DFT results

According to GFN1-xTB (tight binding), cubic InN (F-43m, #216) has a cell volume per atom of 17.4 Å³ per atom. When InN (P63mc) is measured, the volume is 15.39 Å³/atom (diffraction).
At the PW91 level, cubic V6GaSn (Pm-3, #200) (spin-paired calculation) shows an average DOS within approximately ±0.2 eV of the Fermi level of 1.774 states/eV per atom.
At the PET-MAD-S 1.6 (machine-learned potential) level, monoclinic ZrWMo2N4 (P2/m, #10) shows a cell volume per atom of 10.6 Å³ per atom.
According to PBE+D4, ε-InSe (P-6m2, #187) (ε_biax = +3% in the (0001) plane, all other strains zero) has a ΔE vs. the undeformed cell of 12.81 meV per atom and a mean in-plane normal stress in the tension-positive convention of 2.182 GPa.
According to r²SCAN, trigonal MgZn2Se3 (P3m1, #156) has a c13 of 35.80 GPa, a c33 of 107.6 GPa and a c44 of 19.99 GPa.
According to rigid-ion Morse (force field), orthorhombic BaTiO3 (Amm2, #38) (remark: doubtful; without LO-TO splitting) has an ω_max(Γ) of 645 cm⁻¹. In the lab, it shows a highest zone-centre phonon of 532 cm⁻¹ (Raman scattering).
At the GGA-PBEsol level, Zn5S3Se2 (Cm) shows a cell volume per atom of 20.5 Å³ per atom.
At the PET-OMat-S (machine-learned potential) level, cubic Fe6AlSbN2 (Fm-3m, #225) shows an arithmetic mean of the Voigt and Reuss shear moduli of 94.54 GPa and an aggregate Young's modulus Y (VRH) of 214.6 GPa.